DFT results

crystal	symmetry	case	expt.	functional	remark	result
ZrHf2Ru	P4mm	-	-	optPBE-vdW	-	volume per atom 19.9 Å^3/atom
CaZn2O3	Immm, No. 71	-	-	HSE	-	calculated E_g 2.90 eV
LuAuO2	R-3m, No. 166	-	-	GGA-PBEsol	-	m_e* 0.60 m₀
Cu3Cd	Pm-3m, No. 221	lattice parameters set to Au3Cd values	-	GGA-PBEsol	doubtful	⟨v_F⟩ 10.25 10⁵ m/s
FeVF6	Fm-3m, No. 225	-	-	r²SCAN	not the ground state; doubtful: the cells may be in different spin or electronic states, so their differences needn't come from the stated change; without LO-TO splitting	ω_max(Γ) 504 1/cm
VAl2	Cmmm, No. 65	-	-	HSE	-	calculated E_g 0.00 eV
InAl2NP2	P3m1, No. 156	-	-	r²SCAN	-	volume per atom 18.6 Å^3/atom
RuRh3Al4	P4/mmm, No. 123	lattice parameters set to RuCo3Al4 values	-	DFT-LDA	-	density of states N(E) averaged over approximately E_F ± 0.2 eV 0.191 states/eV per atom
PN2F5	Immm	-	-	rVV10	-	volume per atom 14.7 Å^3/atom
InAl2Sb3	Pmn2_1, No. 31	-	-	r²SCAN+D3(BJ)	-	calculated E_g 1.11 eV
Ba3SeTe2	P-3m1	on the lattice of Pb3SeTe2	-	HSE	-	calculated minimum vertical band gap 1.936 eV
M-YTaO4	-	uniaxial [100] strain of +1%	unstrained YTaO4 (P2/c): volume 12.22 Å³/atom (diffraction)	HSE	-	volume per atom 12.3 Å^3/atom
YScAlN3	P3m1, No. 156	-	-	DFT-LDA	doubtful: it includes the strain energy of another functional's geometry	ΔE_f -1.82 eV atom⁻¹
Rb2AuF	R-3m, No. 166	-	-	GGA-PBEsol	-	calculated E_g 1.77 eV
Cs2Ca2AsSb	P4mm, No. 99	-	-	GGA-PBEsol	without LO-TO splitting	ω_max(Γ) 204 1/cm
ZrIrCoAl	F-43m, No. 216	+2.4% biaxial strain in (001), no Poisson relaxation	-	GGA-PBEsol	-	total magnetic moment per atom 0.25 μB/atom